Computed values

lithium niobite (NbLiO2) (-1.5% biaxial strain in the (0001) plane) was studied in PET-MAD-S 1.6 (machine-learned potential), where its energy relative to the unstrained cell equals 6.291 meV/atom and its mean in-plane stress, positive in tension equals -7.229 GPa.
BN [F-43m] (+3% uniaxial strain along [110]) was studied in HSE06@PBE, where its calculated smallest direct gap equals 10.04 eV. Experimentally, BN (hexagonal layered, P63/mmc) has a smallest direct gap of 6.36 eV (film, 300 K, photocurrent excitation spectroscopy).
D022 TiAl3 [I4/mmm] (+1.6% uniaxial strain along [001]) was studied in PBEsol, where its volume equals 15.7 Å³ per atom.
Within r²SCAN, D022 TaAl3 [I4/mmm] (-3.6% biaxial strain in the (110) plane) (remark: without LO-TO splitting) is found to have a top optical phonon of 437 cm⁻¹.
rock-salt LiI was studied in PBEsol, where its bulk modulus equals 23 GPa. Experimentally, it has a bulk modulus of 16.8 GPa (isothermal, static compression).
Within r²SCAN, RuZr3N4 [I4/mmm] is found to have a bulk modulus of 266 GPa.
Within r²SCAN, TiNbCN [P3m1] (on the lattice of NbMoCN) is found to have a density of states within about 0.2 eV of the Fermi level of 0.526 states/eV per atom, a mean Fermi velocity of 3.154 10⁵ m/s, a Drude plasma energy (mean over directions) of 4.155 eV, a Drude plasma energy (in the basal plane) of 4.562 eV, a Drude plasma energy (along c) of 3.189 eV and a resistivity times mean free path, ρλ (mean over directions) of 10.86 10⁻¹⁶ Ω m².
delafossite CuGaO2 [R-3m] was studied in LDA, where its volume equals 10.8 Å³ per atom. In the lab, CuGaO2 (R-3m) shows a volume of 11.32 Å³/atom (diffraction).
ZB InP was studied in GLLB-SC, where its hole mass (harmonic mean over directions) equals 0.180 m_e. When InP (F-43m) is measured, the hole mass is 0.6 m_e (300 K).
Within PBEsol, Cu2ScY [Fm-3m] is found to have a density of states within about 0.4 eV of the Fermi level of 0.779 states/eV per atom, a shear modulus (Hill average) of 32.96 GPa, a Young's modulus (Hill average) of 87.65 GPa, a highest zone-centre vibration of the computed cell of 201.5 cm⁻¹, an energy of mixing from YCu and ScCu in the Pm-3m structure of 21.65 meV/atom and a Poisson's ratio (Hill average) of 0.330.
TiCuCoAl [P4mm] was studied in PBE, where its energy of formation equals -0.35 eV per atom.
WTaAl2 [P4/mmm] was studied in PBEsol, where its resistivity times mean free path, ρλ (in the basal plane) equals 7.838 10⁻¹⁶ Ω m² and its resistivity times mean free path, ρλ (along c) equals 9.175 10⁻¹⁶ Ω m².
Within LDA, ordered BeTe0.5S0.5 [P-4m2] is found to have a shear modulus (Hill average) of 53.63 GPa, a Young's modulus (Hill average) of 131.2 GPa, a highest zone-centre vibration of the computed cell of 628.4 cm⁻¹, a Poisson's ratio (Hill average) of 0.224, a longitudinal speed of sound in a polycrystal of 5.963 km/s and a transverse speed of sound in a polycrystal of 3.557 km/s.
Rh2LaB2C [I4/mmm] (on the lattice of LaNi2B2C) was studied in WC, where its calculated band gap equals 0.00 eV.
Mg3CdAg4 [Im-3m] was studied in LDA (remark: doubtful: it includes the strain energy of another functional's geometry), where its energy of mixing from MgAg and CdAg in the Pm-3m structure equals -7.434 meV/atom.
Within PET-OMAD-S (machine-learned potential), AlB3N4 [P-43m] is found to have an energy of formation of -1.11 eV per atom.
Ni3Si [Pm-3m] (+1.6% uniaxial strain along [111]) was studied in LDA, where its volume equals 10.1 Å³ per atom.
ordered Zn0.75Hg0.25Se [P-43m] was studied in revPBE+D3, where its volume equals 23.7 Å³ per atom.
ordered AuAl0.75Ga1.25 [P-43m] was studied in PET-OMAD-S (machine-learned potential), where its transverse speed of sound in a polycrystal equals 1.377 km/s and its elastic Debye temperature equals 176.2 K.
Within PBE+D3, zinc-blende BP [F-43m] is found to have a hole mass (harmonic mean over directions) of 0.286 m_e.
Within PET-OMat-S (machine-learned potential), L12 TaCo3 [Pm-3m] is found to have a volume of 12.0 Å³ per atom. As measured, it has a volume of 12.36 Å³/atom (diffraction).
LuTl3 [Pm-3m] (on the lattice of LuIn3) was studied in PW91 (remark: doubtful), where its density of states within about 0.2 eV of the Fermi level equals 0.411 states/eV per atom and its mean Fermi velocity equals 7.796 10⁵ m/s.
Within PBE, layered perovskite TiSr2O4 (remark: doubtful) is found to have a mean electron mass of 0.61 electron masses.
beta-Li3N was studied in r²SCAN, where its hole mass (harmonic mean over directions) equals 1.241 m_e.
α-AlF3 [R-3c] was studied in HSE06, where its calculated band gap equals 10.21 eV. Experimentally, it has a band gap of 11.0 eV (approximate value).
B3 ZnO (-2% biaxial strain in the (001) plane) was studied in PBE, where its mean electron mass equals 0.13 electron masses. Measurements on unstrained ZnO (hexagonal (C6v), P63mc) find an electron mass of 0.28 m_e (single crystal).
Within r²SCAN, MoWCSi [Pmm2] is found to have a volume of 12.9 Å³ per atom.
ordered Zn0.75Cd0.25O [Pm-3m] was studied in LDA, where its energy of formation equals -1.55 eV per atom.
Within PET-OMAD-S (machine-learned potential), W [Im-3m] is found to have a shear modulus (Hill average) of 118.9 GPa, a Young's modulus (Hill average) of 314.4 GPa, an elastic constant C11 of 439.1 GPa, an elastic constant C12 of 222.5 GPa, an elastic constant C44 of 126.6 GPa and a Poisson's ratio (Hill average) of 0.322. In the lab, it shows a shear modulus of 151.4 GPa (single crystal), a Young's modulus of 410 GPa (wire), a C11 of 501 GPa (cubic, single crystal, 293 K), a C12 of 204.5 GPa (single crystal, 300 K, adiabatic), a C44 of 152 GPa (single crystal, 298 K) and a Poisson's ratio of 0.2799 (cubic, 298 K).
Within PBEsol, SrFI [P4/nmm] is found to have a bulk modulus of 20 GPa.
GaZr2 [I4/mcm] was studied in LDA, where its density of states within about 0.2 eV of the Fermi level equals 0.887 states/eV per atom.
Within r2SCAN+D3(BJ), GaAlN2 [P3m1] (+2.4% biaxial strain in the (0001) plane) is found to have a mean electron mass of 0.23 electron masses.